Al3GaBP5 (#160) by r2SCAN => hole mass (harmonic mean over directions) 0.314 m_e
InPbN (#129) by HSE06 => density of states within about 0.2 eV of the Fermi level 0.243 states/eV per atom
CuPtO2 (#10), at the lattice parameters of PtAgO2 by PBEsol => shear modulus (Hill average) 35.13 GPa, Young's modulus (Hill average) 91.43 GPa, Poisson's ratio (Hill average) 0.301, longitudinal speed of sound in a polycrystal 3.700 km/s, transverse speed of sound in a polycrystal 1.972 km/s, elastic Debye temperature 276.5 K
Cu2MnMgN (#123) by OFR2 (remark: not the ground state) => density of states within about 0.2 eV of the Fermi level 0.350 states/eV per atom, spin polarisation near the Fermi level -38.31 %, largest spin moment on one atom 2.903 μB
SiGe5N8 (#6), applied [001]–[010] shear of +5.4% by mBJ => calculated smallest direct gap 3.783 eV
CoRu4V5 (#123), -2.25% equibiaxial strain in (001) by SCAN+rVV10 => calculated band gap 0.00 eV
TaNbRu2Co2 (Imm2) by r²SCAN+rVV10 => density of states within about 0.2 eV of the Fermi level 1.286 states/eV per atom
ZrGeO4 (#65) by PBEsol => hole mass (harmonic mean over directions) 1.691 m_e, shear modulus (Hill average) 107.0 GPa, Young's modulus (Hill average) 275.9 GPa, Poisson's ratio (Hill average) 0.289, longitudinal speed of sound in a polycrystal 7.976 km/s
Fe3Ge (#221), up-up-down spin configuration by PBEsol => mean Fermi velocity 1.473 10⁵ m/s, spin polarisation near the Fermi level -4.43 %, largest spin moment on one atom 1.800 μB [lab value: Fe3Ge (Pm-3m): ordered moment = 2.2 μB (for Fe, by magnetisation measurements)]
Al5CuCo (#160) by PET-OMat-S (machine-learned potential) => shear modulus (Hill average) 48.43 GPa, Young's modulus (Hill average) 125.8 GPa, elastic constant C11 152.7 GPa, elastic constant C12 72.87 GPa, elastic constant C13 69.87 GPa, elastic constant C33 214.3 GPa
In2Co2Ir2FeMn (#23) by SevenNet-0 (machine-learned potential) => shear modulus (Hill average) 21.94 GPa, Young's modulus (Hill average) 63.26 GPa, highest zone-centre vibration of the computed cell 228.0 cm⁻¹, energy relative to the P-4m2 order with 100% unlike pairs 13.91 meV/atom, Poisson's ratio (Hill average) 0.442, longitudinal speed of sound in a polycrystal 4.186 km/s
Y3NbO7 (Cmcm) by HSE06 => calculated smallest direct gap 4.562 eV, hole mass (harmonic mean over directions) 1.843 m_e
Sn3Y5N8 (#166) by MS1 => density of states within about 0.4 eV of the Fermi level 0.422 states/eV per atom
CdNaF3 (#161), +2% [11-20] uniaxial strain by LAK => calculated band gap 4.09 eV
FeYC2 (#129) by r2SCAN (remark: doubtful) => volume 11.8 Å³ per atom
CdCu7 (#225), +1.5% [001] uniaxial strain by MS-PBEl => density of states within about 0.2 eV of the Fermi level 0.314 states/eV per atom
GdCuGe (P63/mmc) by PET-OMat-S (machine-learned potential) => volume 19.7 Å³ per atom
HgGaCl4 (P-1), +1.2% uniaxial strain along [100] by LDA => volume 23.8 Å³ per atom
Li4Rb3KTe4 (#107), under biaxial strain of -1.5% in the (001) plane, other dimensions fixed by PET-MAD-S 1.6+D3(BJ) (machine-learned potential) => energy relative to the unstrained cell 2.253 meV/atom, mean in-plane stress, positive in tension -0.810 GPa
BiSnCaBaO6 (#216) by OFR2 => volume 14.9 Å³ per atom
OsIn3 (P42/mnm) by HSE06 => bulk modulus 107 GPa
Pt3Ta (#221), -2% equibiaxial strain in (110) by SevenNet-0 (machine-learned potential) => volume 15.8 Å³ per atom [lab value: unstrained Pt3Ta (Pmmn): volume = 15.39 Å³/atom (diffraction)]
C4H10N4O2 (#2), at 2 GPa by r²SCAN+D3(BJ) => volume 7.4 Å³ per atom [lab value: C4H10N4O2 (P-1) at ambient pressure: volume = 8.77 Å³/atom (295 K, diffraction)]
Al2CoSO8 (#65), -0.8% equibiaxial strain in (001) by r²SCAN-L (remark: doubtful: the gap is so narrow that the bands may be crossed or inverted) => calculated band gap 0.05 eV